First-principles data

Q: What does HSE06 hybrid DFT give for a trigonal ordered Sc0.5Ga0.5N(11-20) slab (P3m1, #156) (6.7 Å thick film)?
A: The calculated lowest direct bandgap is 3.114 eV.

Q: What does HSE06 hybrid DFT give for a zinc-blende Si0.5Ge0.5(110) slab (hydrogen-terminated film, 9.9 Å thick)?
A: The calculated lowest direct bandgap is 1.756 eV.

Task: estimate the GGA-PBEsol result for CdZnS2 (R3m).
Answer: calculated lowest direct bandgap 1.266 eV

Q: What does r2SCAN meta-GGA give for Ba2Li2CS (P-6m2)?
A: The calculated lowest direct bandgap is 0.883 eV.

In experiments on TeO2 (Pbca), the band gap is 3.66 eV (nanostructure, 2 layers, scanning tunnelling spectroscopy).
Q: What does PBE+D3(BJ) give for a two-dimensional crystal of beta-tellurium dioxide (1L)?
A: The calculated lowest direct bandgap is 2.599 eV.

In the lab, bulk AlN (P63mc) shows a band gap of 6.28 eV.
Task: estimate the r2SCAN meta-GGA result for a wurtzite aluminum nitride(11-20) slab (9.3 Å thick film).
Answer: calculated lowest direct bandgap 3.566 eV

As measured, SiO2 (P42/mnm) has an optical gap of 8.75 eV (single crystal, 290 K, optical absorption threshold).
Task: estimate the PBE0@PBE result for orthorhombic SiO2 (silicon dioxide) (C2221, #20).
Answer: calculated lowest direct bandgap 8.294 eV

Experiment gives InP0.6As0.4 (alloy, F-43m) a band gap of 0.93 eV (film, 4 K, photoluminescence).
Q: What does GGA-PBE give for an orthorhombic ordered InP0.6As0.4(100) slab (Imm2, #44) (8.6 Å thick film)?
A: The calculated lowest direct bandgap is 1.045 eV.